Relaxed structures from a DFT study of interstitial Mn in Y2O3 (Ia-3)

They can include metastable forms and reference structures, such as a clean host or a free molecule. Learned potentials proposed many of the starting structures, and made any amorphous part.

A periodic cell (MnO96Y64, charge +2, atomic moments summing to 4.7 μB), relaxed in r2SCAN:
161
Lattice="-10.6087 -10.6087 0 -10.6087 0 -10.6087 0 -10.6087 -10.6087" pbc="T T T"
O -12.112 -12.001 -20.134
O -14.879 -14.436 -19.839
O -17.305 -16.966 -19.733
Y -13.621 -15.939 -18.565
Y -13.117 -10.609 -18.566
Mn -10.425 -10.609 -18.566
Y -15.931 -13.286 -18.228
Y -10.641 -7.775 -18.189
O -17.283 -14.878 -17.405
O -11.506 -11.955 -17.364
O -14.544 -11.691 -17.38
O -9.231 -9.574 -17.425
O -16.945 -19.724 -17.293
O -14.871 -17.41 -17.292
O -19.73 -17.291 -16.952
O -14.401 -14.531 -16.958
O -12.112 -9.217 -16.997
Y -13.253 -18.224 -15.917
Y -15.897 -15.908 -15.908
Y -18.559 -13.606 -15.911
Y -13.259 -12.929 -15.899
Y -15.935 -10.621 -15.891
Y -7.917 -8.279 -15.899
Y -10.606 -5.278 -15.882
Y -10.67 -10.53 -15.703
O -14.415 -19.835 -14.866
O -17.396 -17.287 -14.877
O -12.094 -14.529 -14.879
O -9.139 -11.949 -14.864
O -14.416 -9.24 -14.88
O -11.65 -17.407 -14.532
O -16.95 -14.423 -14.532
O -14.849 -12.128 -14.543
O -9.533 -9.066 -14.521
O -11.657 -6.808 -14.539
O -14.525 -16.951 -14.422
O -19.832 -14.874 -14.415
O -9.227 -14.862 -14.421
O -12.005 -11.669 -14.406
O -6.67 -9.553 -14.417
Y -15.898 -18.551 -13.602
Y -10.593 -13.277 -13.591
Y -18.211 -15.913 -13.261
Y -12.912 -15.913 -13.261
Y -3.013 -10.612 -13.276
Y -12.926 -5.304 -13.261
Y -13.622 -10.606 -13.247
Y -8.275 -10.599 -13.239
Y -10.593 -18.549 -12.932
Y -15.898 -13.275 -12.92
Y -5.31 -13.266 -12.92
Y -10.607 -7.939 -12.901
O -12.005 -20.157 -12.116
O -9.227 -16.965 -12.102
O -14.526 -14.875 -12.101
O -17.279 -11.665 -12.105
O -6.674 -11.647 -12.105
O -11.98 -9.571 -12.124
O -9.223 -6.344 -12.108
O -11.649 -14.419 -11.991
O -20.142 -12.151 -12.002
O -9.551 -12.102 -11.989
O -14.865 -9.117 -11.993
O -4.24 -9.09 -11.98
O -6.341 -6.794 -11.99
O -11.657 -3.801 -11.984
O -6.798 -14.536 -11.655
O -14.415 -11.991 -11.656
O -9.109 -9.228 -11.652
O -12.103 -6.684 -11.659
O -12.094 -17.297 -11.644
O -17.396 -14.539 -11.646
O -3.807 -11.978 -11.643
Y -7.971 -18.238 -10.608
Y -15.897 -15.919 -10.615
Y -10.601 -15.891 -10.62
Y -13.253 -13.602 -10.605
Y -18.526 -12.939 -10.624
Y -7.951 -12.917 -10.604
Y -15.891 -10.607 -10.629
Y -10.604 -10.612 -10.608
Y -5.326 -10.596 -10.632
Y -13.255 -8.305 -10.61
Y -2.65 -8.288 -10.624
Y -7.951 -7.612 -10.612
Y -10.606 -5.331 -10.641
Y -13.29 -3.013 -10.617
O -9.106 -14.53 -9.563
O -12.095 -11.988 -9.564
O -17.382 -9.232 -9.578
O -6.795 -9.223 -9.564
O -14.427 -6.692 -9.576
O -3.792 -6.686 -9.565
O -9.122 -3.927 -9.57
O -9.589 -17.386 -9.227
O -14.871 -14.416 -9.231
O -16.945 -12.102 -9.23
O -6.328 -12.092 -9.235
O -0.897 -9.263 -9.158
O -11.648 -9.115 -9.238
O -9.558 -6.795 -9.238
O -11.983 -14.873 -9.117
O -9.223 -11.653 -9.117
O -14.532 -9.57 -9.121
O -3.935 -9.526 -9.143
O -6.674 -6.339 -9.118
O -12.009 -4.319 -9.142
O -9.231 -1.035 -9.098
Y -10.605 -13.258 -8.295
Y -15.898 -7.944 -8.317
Y -5.322 -7.931 -8.295
Y -10.641 -2.834 -8.333
Y -8.286 -15.893 -7.962
Y -18.057 -10.609 -7.957
Y -12.912 -10.609 -7.957
Y -7.609 -10.609 -7.957
Y -8.286 -5.325 -7.952
Y -3.013 -5.279 -7.958
Y -10.605 -7.96 -7.619
Y -5.289 -2.665 -7.598
O -14.532 -11.648 -6.793
O -9.223 -9.564 -6.797
O -11.983 -6.344 -6.798
O -1.4 -6.29 -6.772
O -6.696 -4.252 -6.79
O -9.558 -14.423 -6.676
O -11.648 -12.103 -6.676
O -6.328 -9.125 -6.679
O -4.271 -6.782 -6.684
O -9.589 -3.832 -6.687
O -6.795 -11.994 -6.35
O -9.105 -6.687 -6.351
O -12.095 -9.229 -6.35
O -3.818 -3.917 -6.338
O -6.773 -1.377 -6.336
Y -13.255 -12.912 -5.305
Y -10.604 -10.606 -5.307
Y -7.951 -8.3 -5.31
Y -2.681 -7.596 -5.297
Y -10.601 -5.326 -5.294
Y -5.317 -5.295 -5.297
Y -7.971 -2.98 -5.307
Y -5.282 -0.002 -5.285
O -9.109 -11.99 -4.263
O -6.798 -6.682 -4.259
O -1.494 -3.925 -4.256
O -9.551 -9.116 -3.926
O -6.362 -3.797 -3.93
O -4.256 -1.492 -3.921
O -11.979 -11.646 -3.79
O -6.674 -9.571 -3.809
O -3.934 -6.346 -3.809
Y -10.608 -13.278 -3.014
Y -5.31 -7.952 -2.994
Y -8.275 -10.619 -2.675
Y -7.613 -5.304 -2.653
O -3.934 -4.263 -1.496
O -6.362 -6.812 -1.375
O -9.139 -9.269 -1.05
Y -10.67 -10.687 -0.21
Y -5.317 -5.314 -0.008

A periodic cell (MnO96Y64, charge +4, atomic moments summing to 2.9 μB), relaxed in r2SCAN:
161
Lattice="-10.6087 -10.6087 0 -10.6087 0 -10.6087 0 -10.6087 -10.6087" pbc="T T T"
O -12.088 -11.99 -20.156
O -14.845 -14.427 -19.849
O -17.282 -16.979 -19.732
Y -13.622 -15.928 -18.565
Y -12.947 -10.58 -18.542
Y -15.917 -13.257 -18.23
Y -10.631 -7.916 -18.23
O -17.284 -14.869 -17.411
O -14.546 -11.645 -17.395
O -9.259 -9.515 -17.424
O -16.975 -19.739 -17.296
O -14.862 -17.425 -17.304
O -11.702 -12.119 -17.264
O -14.412 -14.543 -16.965
O -12.099 -9.234 -16.95
O -19.735 -17.279 -16.949
Y -15.874 -21.138 -15.875
Y -13.267 -18.21 -15.917
Y -15.914 -15.912 -15.923
Y -18.561 -13.596 -15.918
Y -13.3 -12.925 -15.892
Y -10.614 -10.603 -15.908
Y -7.979 -8.27 -15.885
Y -10.646 -15.951 -15.835
O -14.433 -19.841 -14.89
O -17.398 -17.3 -14.875
O -12.093 -14.536 -14.871
O -14.421 -9.22 -14.86
O -9.097 -11.958 -14.819
O -11.631 -17.392 -14.538
O -16.949 -14.431 -14.546
O -14.874 -12.094 -14.526
O -9.57 -9.118 -14.539
O -11.661 -6.795 -14.525
O -14.524 -16.966 -14.422
O -19.847 -14.861 -14.412
O -9.226 -14.85 -14.436
O -11.982 -11.646 -14.422
O -6.681 -9.566 -14.429
Y -15.91 -18.55 -13.594
Y -10.636 -13.237 -13.575
Y -18.23 -15.935 -13.301
Y -13.594 -10.607 -13.276
Y -3.006 -10.612 -13.254
Y -12.905 -5.3 -13.267
Y -12.927 -15.915 -13.246
Y -8.291 -10.586 -13.221
Y -10.605 -18.559 -12.905
Y -15.885 -13.284 -12.947
Y -5.289 -13.259 -12.9
Y -10.61 -7.971 -12.927
O -11.983 -20.195 -12.087
O -9.218 -16.963 -12.122
O -14.538 -14.875 -12.1
O -17.295 -11.67 -12.088
O -6.674 -11.66 -12.11
O -11.996 -9.555 -12.1
O -9.231 -6.346 -12.093
O -11.646 -14.427 -11.996
O -20.232 -12.084 -11.962
O -9.572 -12.09 -11.976
O -14.89 -9.13 -11.985
O -4.25 -9.117 -11.997
O -6.341 -6.795 -11.983
O -11.607 -3.833 -11.97
O -12.099 -17.301 -11.662
O -17.424 -14.563 -11.702
O -6.79 -14.543 -11.677
O -14.428 -11.986 -11.651
O -3.792 -11.999 -11.66
O -9.123 -9.221 -11.647
O -12.086 -6.679 -11.631
Y -18.587 -12.976 -10.845
Y -15.875 -10.572 -10.686
Y -7.957 -18.202 -10.625
Y -15.907 -15.919 -10.615
Y -10.598 -15.911 -10.608
Y -13.22 -13.595 -10.631
Y -7.96 -12.925 -10.605
Y -10.607 -10.61 -10.599
Y -5.305 -10.618 -10.607
Y -0.076 -10.572 -10.644
Y -13.253 -8.311 -10.606
Y -2.666 -8.29 -10.611
Y -7.933 -7.643 -10.637
Y -10.644 -5.38 -10.646
Y -13.271 -3.014 -10.638
O -9.111 -14.541 -9.565
O -12.109 -11.978 -9.557
O -17.388 -9.255 -9.625
O -6.786 -9.241 -9.573
O -14.418 -6.7 -9.571
O -3.813 -6.678 -9.571
O -14.819 -14.402 -9.259
O -8.788 -3.819 -9.278
O -9.556 -17.414 -9.239
O -6.347 -12.106 -9.238
O -11.659 -9.096 -9.218
O -1.042 -9.124 -9.231
O -9.546 -6.783 -9.227
O -11.975 -14.877 -9.127
O -17.245 -12.429 -9.125
O -9.237 -11.652 -9.111
O -14.552 -9.61 -9.139
O -3.917 -9.57 -9.123
O -6.654 -6.397 -9.098
O -11.961 -4.318 -9.134
O -9.126 -1.329 -8.791
Y -10.604 -13.264 -8.292
Y -5.282 -7.996 -8.292
Y -15.884 -7.946 -8.32
Y -10.845 -2.672 -8.243
Y -8.291 -15.909 -7.953
Y -12.899 -10.593 -7.958
Y -7.621 -10.612 -7.961
Y -18.282 -10.37 -7.98
Y -2.965 -5.332 -7.98
Mn -7.958 -2.649 -7.956
Y -8.241 -5.54 -7.937
Y -5.067 -2.63 -7.675
Y -10.636 -7.966 -7.595
O -6.791 -3.968 -7.133
O -14.562 -11.594 -6.781
O -9.239 -9.54 -6.791
O -11.969 -6.303 -6.775
O -1.387 -6.342 -6.79
O -9.276 -3.475 -6.79
O -9.565 -14.415 -6.676
O -11.676 -12.094 -6.674
O -6.356 -9.107 -6.674
O -4.261 -6.788 -6.681
O -7.135 -1.484 -6.639
O -3.827 -3.921 -6.368
O -6.801 -11.979 -6.348
O -12.103 -9.212 -6.343
O -9.132 -6.655 -6.29
Y -10.607 -15.903 -5.306
Y -13.251 -12.898 -5.277
Y -10.61 -10.607 -5.303
Y -5.314 -10.61 -5.306
Y -7.955 -8.318 -5.289
Y -2.637 -7.623 -5.302
Y -5.224 -5.342 -5.266
Y -7.935 -2.935 -5.068
O -6.774 -6.665 -4.306
O -1.513 -3.913 -4.254
O -9.123 -11.977 -4.238
O -6.289 -3.828 -3.953
O -9.57 -9.114 -3.909
O -4.306 -1.47 -3.944
O -12.005 -11.646 -3.811
O -6.694 -9.557 -3.792
O -3.927 -6.327 -3.825
Y -10.624 -13.261 -3.015
Y -5.307 -7.963 -3.007
Y -8.319 -10.58 -2.662
Y -7.594 -5.332 -2.643
O -3.908 -4.266 -1.496
O -6.342 -6.798 -1.397
O -9.138 -9.247 -0.998
Y -5.302 -5.305 -0.002

A periodic cell (MnO48Y32, charge +3, atomic moments summing to 3.8 μB), relaxed in r2SCAN with forces of up to 0.16 eV/Å left:
81
Lattice="0 0 -10.6087 0 10.6087 0 10.6087 0 0" pbc="T T T"
Y 5.315 0.01 -10.588
Y 2.654 2.978 -10.551
Y 5.361 5.306 -10.585
Y 10.569 5.316 -10.567
Y 2.652 8.361 -10.597
O 6.821 3.937 -9.554
O 1.482 6.729 -9.614
O 9.098 9.257 -9.584
O 3.838 1.404 -9.55
O 9.569 1.512 -9.231
O 6.353 6.805 -9.215
O 4.271 9.127 -9.205
O 6.685 1.063 -9.108
O 1.07 3.84 -9.139
O 3.947 4.304 -9.11
O 9.232 6.384 -9.104
O 1.38 9.617 -9.112
Y 5.328 2.676 -8.28
Y 10.596 8.016 -8.326
Y 2.317 5.383 -8.094
Y 8.29 0.002 -7.973
Y 3.008 0.054 -7.988
Y 7.657 5.303 -7.995
Y 10.573 2.604 -7.664
Y 5.336 7.981 -7.616
O 1.387 1.117 -6.774
O 9.29 4.237 -6.835
O 6.685 9.555 -6.816
O 4.283 1.508 -6.671
O 1.07 6.89 -6.705
O 9.59 9.155 -6.671
O 6.413 3.828 -6.645
O 3.867 6.199 -6.635
O 9.109 1.378 -6.36
O 6.869 6.709 -6.371
O 3.846 9.277 -6.39
O 1.782 4.188 -6.116
Y 10.458 5.391 -5.355
Y 2.546 7.924 -5.391
Y 5.352 0.034 -5.313
Y 10.561 0.061 -5.273
Y 2.682 2.208 -5.27
Y 8.007 2.954 -5.279
Y 5.637 5.337 -5.26
Y 7.984 8.353 -5.309
Mn 2.882 5.33 -5.119
O 6.821 1.366 -4.243
O 3.802 3.934 -4.229
O 9.11 6.72 -4.239
O 1.44 9.286 -4.209
O 4.03 6.597 -4.067
O 1.462 6.189 -3.964
O 6.307 9.071 -3.953
O 1.051 1.511 -3.904
O 9.59 3.853 -3.943
O 3.945 1.046 -3.804
O 6.728 4.225 -3.753
O 9.229 9.565 -3.782
Y 10.586 7.991 -2.967
Y 5.335 2.624 -2.949
Y 2.307 0.043 -2.595
Y 8.329 5.309 -2.604
Y 7.612 10.604 -2.628
Y 2.986 5.303 -2.365
Y 10.606 2.674 -2.295
Y 5.309 7.987 -2.297
O 9.224 1.06 -1.504
O 6.675 6.363 -1.517
O 3.931 9.578 -1.489
O 6.347 1.486 -1.371
O 1.358 4.277 -1.404
O 9.583 6.807 -1.368
O 1.038 9.134 -1.381
O 4.258 3.804 -1.346
O 6.756 9.21 -1.063
O 1.487 1.406 -1.016
O 9.118 3.938 -1.024
O 3.848 6.726 -0.996
Y 10.594 0.014 -0.017
Y 7.95 2.311 -0.005
Y 7.954 7.633 -0.002

A periodic cell (MnO48Y32, charge +3, atomic moments summing to 3.8 μB), relaxed in r2SCAN with forces of up to 0.19 eV/Å left:
81
Lattice="0 0 -10.6087 0 10.6087 0 10.6087 0 0" pbc="T T T"
Y 7.978 2.292 -10.587
Y 2.588 2.992 -10.597
Y 5.261 5.351 -10.581
O 3.796 1.357 -9.586
O 1.491 6.684 -9.581
O 9.098 9.223 -9.574
O 6.763 3.912 -9.522
O 6.356 6.797 -9.26
O 4.233 9.086 -9.275
O 9.542 1.461 -9.236
O 1.008 3.811 -9.236
O 1.359 9.564 -9.154
O 6.662 1.015 -9.136
O 3.898 4.25 -9.123
O 9.221 6.337 -9.129
Y 5.265 2.621 -8.438
Y 10.602 7.958 -8.328
Y 2.288 5.303 -7.967
Y 7.655 5.333 -8.034
Y 2.941 10.574 -8.013
Y 8.263 10.583 -7.962
Y 10.543 2.647 -7.664
Y 5.267 7.9 -7.691
O 1.34 1.049 -6.83
O 9.13 4.232 -6.793
O 3.936 6.312 -6.787
O 6.634 9.489 -6.811
O 4.223 1.493 -6.693
O 1.016 6.793 -6.706
O 9.541 9.091 -6.704
O 6.109 3.511 -6.459
O 1.397 3.943 -6.367
O 6.82 6.614 -6.399
O 3.742 9.172 -6.424
O 9.103 1.352 -6.334
Y 2.358 2.327 -5.325
Mn 5.128 2.403 -5.312
Y 8.09 2.983 -5.256
Y 10.563 5.346 -5.326
Y 2.594 7.576 -5.331
Y 7.987 8.251 -5.335
Y 5.24 10.263 -5.302
Y 10.579 10.547 -5.332
Y 5.34 5.442 -5.248
O 6.619 1.44 -4.433
O 3.933 3.849 -4.4
O 9.096 6.674 -4.257
O 1.512 9.234 -4.278
O 4.047 1.255 -4.035
O 0.989 1.456 -3.916
O 9.608 3.82 -3.913
O 4.237 6.806 -3.928
O 6.367 9.042 -3.928
O 6.697 4.228 -3.756
O 1.362 6.327 -3.832
O 9.206 9.556 -3.834
Y 10.6 7.957 -3.005
Y 5.378 2.759 -2.714
Y 2.96 5.31 -2.659
Y 2.286 10.604 -2.653
Y 7.607 10.569 -2.654
Y 8.316 5.314 -2.622
Y 10.587 2.647 -2.278
Y 5.297 7.924 -2.285
O 3.942 9.603 -1.569
O 9.195 1.029 -1.512
O 1.373 4.259 -1.51
O 6.663 6.316 -1.487
O 6.38 1.456 -1.365
O 9.573 6.81 -1.384
O 1.051 9.146 -1.428
O 4.204 3.855 -1.34
O 1.481 1.372 -1.06
O 3.777 6.682 -1.074
O 6.805 9.221 -1.082
O 9.102 3.918 -1.024
Y 0.007 5.314 -0.018
Y 7.966 7.62 -0.027
Y 2.617 8.293 -0.035
Y 5.304 10.556 -0.001
Y 10.579 10.589 -0.022

A periodic cell (MnO48Y32, charge +1, atomic moments summing to 3.8 μB), relaxed in r2SCAN with forces of up to 0.14 eV/Å left:
81
Lattice="0 0 -10.6087 0 10.6087 0 10.6087 0 0" pbc="T T T"
O 3.791 1.398 -9.559
O 6.806 3.942 -9.558
O 1.478 6.702 -9.59
O 9.116 9.247 -9.589
O 6.357 6.786 -9.273
O 4.235 9.163 -9.27
O 9.565 1.514 -9.243
O 1.028 3.827 -9.244
O 6.674 1.062 -9.125
O 3.922 4.274 -9.123
O 9.212 6.36 -9.123
O 1.383 9.59 -9.125
Y 5.298 2.668 -8.32
Y 10.604 7.973 -8.344
Y 2.996 0.022 -7.959
Y 8.303 0.025 -7.984
Y 2.292 5.315 -7.985
Y 7.598 5.325 -7.956
Y 5.295 7.973 -7.786
Y 10.602 2.671 -7.628
O 1.384 1.061 -6.809
O 9.211 4.279 -6.809
O 3.905 6.376 -6.826
O 6.692 9.566 -6.822
O 4.255 1.517 -6.697
O 6.346 3.819 -6.699
O 0.979 6.786 -6.717
O 9.623 9.168 -6.718
O 9.107 1.4 -6.363
O 1.491 3.939 -6.364
O 6.712 6.778 -6.314
O 3.884 9.173 -6.317
Y 2.503 7.616 -5.353
Y 8.112 8.34 -5.352
Y 0.007 0.059 -5.312
Y 5.34 0.107 -5.339
Y 2.64 2.329 -5.312
Y 7.959 3.007 -5.309
Y 5.254 5.216 -5.338
Y 10.593 5.283 -5.313
Mn 5.331 7.945 -5.077
O 9.126 6.696 -4.29
O 1.473 9.254 -4.288
O 6.826 1.393 -4.241
O 3.768 3.94 -4.237
O 1.049 1.524 -3.934
O 9.549 3.817 -3.934
O 4.177 6.869 -3.902
O 6.413 9.087 -3.899
O 3.94 1.06 -3.827
O 6.655 4.275 -3.83
O 1.353 6.352 -3.825
O 9.247 9.595 -3.824
Y 5.299 2.667 -2.987
Y 10.606 7.972 -2.994
Y 2.31 0.018 -2.672
Y 8.284 5.323 -2.676
Y 7.632 0.019 -2.635
Y 2.964 5.319 -2.635
Y 10.601 2.67 -2.313
Y 5.296 7.974 -2.166
O 9.23 1.058 -1.499
O 1.364 4.281 -1.499
O 6.679 6.349 -1.487
O 3.914 9.597 -1.485
O 6.351 1.52 -1.381
O 4.245 3.817 -1.383
O 9.559 6.809 -1.397
O 1.035 9.14 -1.396
O 1.495 1.395 -1.062
O 9.1 3.947 -1.063
O 3.811 6.694 -1.019
O 6.782 9.252 -1.019
Y 0.004 0.031 -0.009
Y 5.288 0.059 -0.015
Y 7.963 2.331 -0.004
Y 2.633 3.01 -0.003
Y 5.307 5.276 -0.015
Y 10.589 5.311 -0.009
Y 7.976 7.619 -0.015
Y 2.618 8.329 -0.016

A periodic cell (MnO48Y32, charge +1, atomic moments summing to 3.8 μB), relaxed in r2SCAN with forces of up to 0.15 eV/Å left:
81
Lattice="0 0 -10.6087 0 10.6087 0 10.6087 0 0" pbc="T T T"
Y 0.017 0.009 -10.603
Y 2.662 3.01 -10.584
Y 5.319 5.304 -10.603
Y 7.979 7.623 -10.582
Y 2.663 8.289 -10.531
O 3.838 1.386 -9.595
O 6.812 3.935 -9.571
O 9.135 9.245 -9.56
O 1.509 6.688 -9.544
O 4.3 9.147 -9.259
O 6.69 1.036 -9.153
O 9.583 1.512 -9.234
O 1.057 3.837 -9.225
O 6.359 6.8 -9.236
O 3.942 4.266 -9.11
O 9.248 6.361 -9.116
O 1.391 9.577 -9.103
Y 5.332 2.662 -8.312
Y 0.005 7.97 -8.294
Y 3.018 0.036 -7.976
Y 8.324 0.029 -7.966
Y 2.323 5.31 -7.953
Y 7.631 5.316 -7.957
Y 0.013 2.683 -7.611
Y 5.341 7.984 -7.636
O 1.403 1.08 -6.814
O 9.263 4.309 -6.77
O 3.957 6.374 -6.828
O 6.704 9.594 -6.809
O 4.288 1.509 -6.699
O 6.368 3.833 -6.688
O 1.042 6.806 -6.674
O 9.597 9.151 -6.69
O 9.143 1.408 -6.351
O 6.818 6.708 -6.364
O 3.837 9.265 -6.389
O 1.508 3.961 -6.329
Y 2.682 7.664 -5.412
Y 0.026 0.036 -5.324
Y 5.32 0.017 -5.312
Y 2.683 2.337 -5.34
Y 7.979 3.028 -5.308
Y 0.017 5.334 -5.288
Y 5.327 5.335 -5.322
Y 7.974 8.332 -5.343
O 6.816 1.403 -4.277
O 3.855 3.937 -4.293
O 9.123 6.711 -4.258
O 1.539 9.272 -4.198
O 1.061 1.556 -3.945
O 9.587 3.844 -3.919
O 4.245 6.846 -3.921
O 6.392 9.129 -3.948
O 9.229 9.628 -3.853
O 3.95 1.09 -3.818
O 6.704 4.297 -3.821
O 1.445 6.503 -3.69
Y 5.351 2.668 -3.017
Y 10.486 8.024 -2.981
Y 7.629 0.038 -2.671
Y 2.31 0.164 -2.66
Mn 2.677 7.981 -2.685
Y 3.032 5.185 -2.65
Y 8.324 5.308 -2.645
Y 10.6 2.677 -2.299
Y 5.471 7.93 -2.333
O 3.898 9.446 -1.631
O 9.247 1.048 -1.496
O 1.394 4.255 -1.495
O 6.726 6.328 -1.463
O 6.365 1.503 -1.396
O 4.281 3.789 -1.374
O 9.561 6.825 -1.368
O 1.093 9.124 -1.397
O 3.813 6.677 -1.113
O 6.83 9.245 -1.057
O 1.488 1.414 -1.022
O 9.136 3.943 -1.039
Y 5.328 0.013 -0.027
Y 7.975 2.318 -0.006
Y 0.022 5.327 -0.002

A periodic cell (MnO48Y32, charge -1, atomic moments summing to 2.3 μB), relaxed in r2SCAN with forces of up to 0.20 eV/Å left:
81
Lattice="0 0 -10.6087 0 10.6087 0 10.6087 0 0" pbc="T T T"
Y 5.257 0.043 -10.563
Y 7.973 2.354 -10.557
Y 2.665 3.033 -10.584
Y 0.001 5.324 -10.567
Y 5.337 5.339 -10.586
Y 2.676 8.304 -10.563
Y 0.032 10.595 -10.535
O 3.801 1.424 -9.509
O 6.809 3.96 -9.532
O 1.508 6.693 -9.532
O 9.128 9.253 -9.496
O 9.569 1.514 -9.18
O 1.06 3.833 -9.203
O 6.372 6.836 -9.224
O 4.27 9.153 -9.195
O 6.678 1.084 -9.088
O 3.953 4.299 -9.085
O 9.237 6.381 -9.09
O 1.399 9.559 -9.058
Y 5.32 2.685 -8.261
Y 0.005 7.972 -8.265
Y 2.994 0.022 -7.931
Y 8.296 0.027 -7.933
Y 2.323 5.331 -7.935
Y 7.63 5.326 -7.936
Y 0 2.691 -7.6
Y 5.31 7.967 -7.609
O 1.398 1.105 -6.809
O 9.235 4.284 -6.769
O 3.949 6.353 -6.777
O 6.673 9.569 -6.79
O 4.269 1.503 -6.675
O 1.058 6.823 -6.663
O 9.564 9.146 -6.686
O 6.368 3.823 -6.643
O 9.124 1.407 -6.37
O 3.798 9.233 -6.351
O 1.51 3.964 -6.337
O 6.805 6.692 -6.342
Y 5.259 0.007 -5.31
Y 0.022 0.072 -5.323
Y 2.676 2.354 -5.3
Y 0.004 5.332 -5.296
Y 5.336 5.32 -5.28
Y 2.659 7.623 -5.285
Y 7.966 8.297 -5.315
Y 7.999 2.954 -5.214
O 6.651 1.424 -4.321
O 9.117 6.682 -4.251
O 1.53 9.241 -4.263
O 3.824 3.957 -4.248
O 1.124 1.61 -3.942
O 9.594 3.902 -3.903
O 4.267 6.809 -3.903
O 6.315 9.09 -3.936
O 9.296 9.434 -3.943
O 3.912 1.053 -3.793
O 6.69 4.273 -3.775
O 1.402 6.336 -3.801
Y 5.273 2.683 -2.995
Y 0.031 7.917 -2.935
Y 2.266 0.024 -2.628
Y 7.324 0.016 -2.638
Mn 9.724 0.022 -2.63
Y 3.018 5.326 -2.63
Y 8.303 5.328 -2.631
Y 0.043 2.745 -2.327
Y 5.271 7.968 -2.265
O 1.405 4.326 -1.452
O 6.69 6.38 -1.482
O 3.91 9.598 -1.466
O 4.276 3.848 -1.355
O 9.592 6.755 -1.354
O 9.337 1.234 -1.306
O 6.329 1.556 -1.334
O 1.121 9.052 -1.313
O 1.552 1.414 -0.995
O 9.117 3.975 -1.011
O 3.824 6.698 -1.012
O 6.648 9.229 -0.941
Y 8 7.707 -0.044

A periodic cell (MnO48Y32, charge -2, atomic moments summing to 2.8 μB), relaxed in r2SCAN with forces of up to 0.15 eV/Å left:
81
Lattice="0 0 -10.6087 0 10.6087 0 10.6087 0 0" pbc="T T T"
Y 7.947 2.355 -10.596
Y 2.665 2.983 -10.592
Y 5.301 5.306 -10.582
Y 7.874 7.666 -10.561
Y 5.374 10.552 -10.496
O 9.177 9.279 -9.671
O 6.808 3.959 -9.555
O 1.531 6.674 -9.595
O 3.808 1.368 -9.526
O 9.547 1.511 -9.253
O 1.404 9.683 -9.277
O 1.054 3.817 -9.239
O 9.194 6.304 -9.245
O 6.306 6.718 -9.209
O 4.171 9.099 -9.212
O 6.681 1.159 -9.091
O 3.923 4.254 -9.11
Y 0.015 7.988 -8.605
Y 5.298 2.676 -8.281
Y 8.22 10.572 -8.029
Y 2.339 5.299 -7.946
Y 7.667 5.378 -7.917
Y 2.919 10.558 -7.914
Y 5.391 8.054 -7.662
Y 10.583 2.66 -7.627
O 1.374 1.12 -6.795
O 9.226 4.237 -6.783
O 3.966 6.361 -6.816
O 4.246 1.526 -6.666
O 6.349 3.842 -6.673
O 6.678 9.651 -6.685
O 1.217 6.657 -6.584
O 9.411 9.275 -6.644
O 9.11 1.419 -6.347
O 1.48 3.921 -6.348
O 6.756 6.722 -6.326
O 3.897 9.265 -6.329
Mn 0.02 7.98 -6.196
Y 5.3 0.049 -5.285
Y 0.036 0.065 -5.304
Y 2.657 2.347 -5.299
Y 7.946 3.002 -5.308
Y 5.308 5.333 -5.316
Y 10.563 5.28 -5.277
Y 2.747 7.684 -5.292
Y 7.897 8.303 -5.261
O 3.815 3.954 -4.258
O 6.792 1.42 -4.235
O 9.03 6.669 -4.169
O 1.601 9.298 -4.185
O 1.072 1.552 -3.912
O 9.53 3.809 -3.904
O 4.301 6.809 -3.909
O 6.305 9.158 -3.901
O 3.936 1.101 -3.782
O 6.668 4.283 -3.786
O 1.393 6.347 -3.759
O 9.222 9.62 -3.785
Y 5.31 2.675 -2.966
Y 10.607 7.983 -3.035
Y 3.005 5.321 -2.651
Y 2.352 0.044 -2.624
Y 7.603 0.032 -2.649
Y 8.273 5.331 -2.609
Y 0.006 2.685 -2.314
Y 5.309 7.979 -2.298
O 9.218 1.111 -1.527
O 1.397 4.265 -1.502
O 6.662 6.363 -1.462
O 3.953 9.582 -1.47
O 4.258 3.813 -1.361
O 9.573 6.83 -1.378
O 1.047 9.153 -1.41
O 6.346 1.51 -1.343
O 1.492 1.427 -1.054
O 6.805 9.244 -1.113
O 9.128 3.944 -1.037
O 3.815 6.693 -1.045
Y -0.001 0.062 -0.065
Y 0.001 5.313 -0.045
Y 2.662 8.34 -0.043
